orthorhombic Sn3Ge4Si3 [No. 44]
functional: HSE06
theoretical E_gap: 0.65 eV

rhombohedral Mg2CdCo4O7 [No. 160]
functional: MACE-MPA-0 (machine-learned potential)
remark: without LO-TO splitting
ω_max(Γ): 549 1/cm

HfTi3O8 [Cm]
functional: r²SCAN
theoretical E_gap: 2.69 eV

tetragonal K3Mg2F7 [No. 139], -1% (001) biaxial strain
functional: HSE06
theoretical smallest valence-to-conduction band gap at the same k-point: 9.331 eV

tetragonal SiZrTi2O8 [No. 89]
functional: HSE06
absorption edge at α = 10 μm⁻¹: 4.351 eV
R(589 nm): 18.02 %
index of refraction at 589 nm: 2.475
k (589 nm): 0.000
index of refraction at 193 nm: 2.917
k (193 nm): 1.222

tetragonal Na2AgPS4 [No. 82]
functional: PBEsol
remark: doubtful
electron effective mass m*: 0.30 m₀

tetragonal diplatinum silicide, -2% uniaxial strain parallel to [110]
functional: PET-OMat-S (machine-learned potential)
energy difference ΔE with respect to the unstrained lattice: 5.937 meV atom⁻¹
uniaxial tensile stress (negative in compression): -6.490 GPa

tetragonal Pd2CuIn2 [No. 139]
functional: PBEsol
formation energy: -0.28 eV atom⁻¹

tetragonal Ti2Co2Cu2PbAl [No. 115], cell parameters taken from Ti2Co2Cu2GaAl
functional: v2-sregTM
DOS near EF (about ±0.2 eV): 0.576 states/eV per atom

monoclinic Ni3PdPt4Pb4 [No. 8]
functional: r²SCAN
DOS near EF (about ±0.4 eV): 0.729 states/eV per atom

tetragonal beryllium monoxide (BeO) [No. 136], -3% uniaxial strain parallel to [100]
functional: PBEsol
electron effective mass m*: 0.59 m₀

monoclinic AlB2N3 [No. 8]
functional: r2SCAN+rVV10
lattice parameter along the a axis: 12.99 Å
cell parameter along the b axis: 2.627 Å
unit-cell edge length c: 7.397 Å
density: 2.752 g cm⁻³
mean nearest-neighbour (NN) spacing: 1.505 Å
conventional-cell β: 119.9 deg

hexagonal ZnAl2B6 [No. 194]
functional: SevenNet-0 (machine-learned potential)
atomic volume: 8.9 Å³/atom

cubic Cr4CoRh [No. 216]
functional: AM05
DOS near EF (about ±0.2 eV): 0.869 states/eV per atom

trigonal GeSc4Se7 [No. 164]
functional: rev-vdW-DF2
atomic volume: 23.8 Å³/atom

Fe2AlB2 MAB phase, up-up-down spin configuration
functional: LDA
magnetization M: 0.17 μ_B/atom
experimental value: Fe2AlB2 (orthorhombic Fe2AlB2 type, Cmmm): saturation moment per atom = 0.5 μB (powder, SQUID magnetometry)